We ran GGA-PBEsol on monoclinic IrPtNi2Si4 [Pm] (uniaxial strain ∥ [001]: -0.5%) and found that its volume is 13 A^3/atom.
When cubic Eu12Co6Sn [Im-3] is calculated with PBE+U, the volume is 30 A^3/atom.
When hexagonal Be [P63/mmc] is calculated with r²SCAN, the volume is 8 A^3/atom. Experimentally, it has a volume of 8.11 Å³/atom (diffraction).
We ran GGA-PBE on TiSiO4 [Fmmm] and found that its volume is 21 A^3/atom.